First-principles data

Calculations on P substituting for Se (site 1 of 3) in Zn7S4Se3 in R3m (1 in 9) with r²SCAN+rVV10 yield a substitution energy of 1.99 eV.

Calculations on copper on the iron site (CuFe) in W2FeB2 in P4/mbm, No. 127 (1 out of 6) with PBEsol+DMFT yield a largest lasting moment of a d shell in the paramagnet of 1.449 μB and a largest instantaneous moment of a d shell of 2.102 μB.

Calculations on Hf2WSi2 (100) in P4/mbm, No. 127 (t_film = 13.2 Å) with r²SCAN+rVV10+SOC yield a density of states within about 0.2 eV of the Fermi level of 0.586 states/eV per atom.

Calculations on AgInSTe (010) in Cc, No. 9 (t_film = 13.0 Å) with r2SCAN meta-GGA yield a surface energy of 0.35 J/m2.

With r2SCAN meta-GGA, we obtain for Cr substituting for V in VPt9Pd2 in P4/mmm (1 in 4) a lattice constant a of 3.908 Å and a lattice constant c of 11.79 Å.

With vdW-DF, we obtain for HfVO4 (001) in P21/c, No. 14 (t_film = 9.7 Å) (remark: doubtful: it includes the strain energy of another functional's geometry) a surface energy of 1.01 J/m2.

Calculations on InGaSe3 in Cmc21, No. 36 with HSEsol yield a calculated band gap of 1.68 eV.

Calculations on Sc2Te3 in Fddd, No. 70 with HSE06 hybrid DFT yield a lattice constant a of 8.304 Å, a lattice constant b of 11.71 Å, a lattice constant c of 24.78 Å, a density of 5.212 g/cm³, a mean distance to the nearest neighbour of 2.903 Å and a mean distance from Te to its 4 nearest neighbours of 2.922 Å. As measured, it has a = 8.222, b = 11.629, c = 24.608 Å (298 K, diffraction, on the paper's own axes). As measured, Sc2Te3 (phase not stated) has a density of 5.29 g/cm³.

With DFT-LDA, we obtain for copper on the platinum site (CuPt) (next to 2 Pt, 4 Si, 4 Ti and 2 Zr) in ZrTiPt2Si2 in Pmc21, No. 26 (1 out of 8) a density of states within about 0.4 eV of the Fermi level of 0.448 states/eV per atom.

Calculations on strontium on the magnesium site (SrMg) in MgCo2P2 in I4/mmm, No. 139 (1 out of 5) with r2SCAN meta-GGA yield a lattice constant a of 3.815 Å, a lattice constant c of 9.059 Å, a mean distance from the doped site to its 16 nearest neighbours of 2.978 Å and a change in volume per atom of 5.325 %.

Calculations on LaPdGaAl2 (100) in Imm2, No. 44 (t_film = 8.6 Å) with HSE06 hybrid DFT yield a work function of 3.83 eV.

Calculations on RuB2 in Pmmn, No. 59 with MS1 yield a density of states within about 0.4 eV of the Fermi level of 0.219 states/eV per atom.

Calculations on the (100) surface of YSc2N3 in P4/nmm (6.5 Å film) with MS-PBEl yield an ionization energy of 3.03 eV.

Calculations on a neutral aluminum vacancy defect (VAl) in Ti2Mn2Ir2ZnAl in P-4m2, No. 115 (32-atom supercell) with PBEsol+DMFT yield a largest lasting moment of a d shell in the paramagnet of 3.235 μB and a largest instantaneous moment of a d shell of 3.453 μB.

Calculations on a neutral Mg-on-Pd antisite in MgPtPdAg in Pmmm (32-atom cell) with DFT (PBEsol) yield a density of states within about 0.4 eV of the Fermi level of 0.349 states/eV per atom.

With r2SCAN meta-GGA, we obtain for Ba2Pb2Ta3NbO12 in I4mm, No. 107 a density of 9.274 g/cm³, a mean distance to the nearest neighbour of 2.190 Å, a lattice constant a of 5.763 Å, a lattice constant c of 16.36 Å, a mean distance from Ta to its 6 nearest neighbours of 2.031 Å and a mean distance from Nb to its 6 nearest neighbours of 2.066 Å.

With r2SCAN meta-GGA, we obtain for the (100) surface of YIr3 in C2/m (4.3 Å film) a calculated band gap of 0.00 eV. In experiments on bulk YIr3 (R-3m), the band gap is 0 eV (a metal, no gap).

With HSE06 hybrid DFT, we obtain for NbRh2Al (110) in P4/mmm, No. 123 (t_film = 8.1 Å) a work function of 4.55 eV.

Calculations on the (001) surface of Mg2Pd3Zn4 in C2/m (15.0 Å film) with vdW-DF-cx (remark: doubtful: it includes the strain energy of another functional's geometry) yield a surface energy of 1.91 J/m2.

With r2SCAN meta-GGA, we obtain for K2ZnGe2O6 in C2221 a lattice constant a of 6.374 Å, a lattice constant b of 9.806 Å and a lattice constant c of 10.83 Å.

Calculations on a neutral thallium vacancy defect (VTl) (site 2 of 2) in AuTlSb in Pna21, No. 33 (24-atom supercell) with r2SCAN meta-GGA yield a density of states within about 0.4 eV of the Fermi level of 0.295 states/eV per atom.

Calculations on a neutral niobium interstitial (Nb_i) in Cs5Nb2S4Br9 in Immm, No. 71 (40-atom supercell) with r2SCAN meta-GGA yield a net spin moment of the cell of 1 μB and a largest spin moment on one atom of 0.309 μB.

Calculations on Li8Be4Sn3Ge in P-43m, No. 215 with HSEsol yield a calculated band gap of 0.30 eV.

Calculations on Ti4VIr3 in I4/mmm, No. 139 with r2SCAN meta-GGA yield a formation energy of -0.84 eV/atom.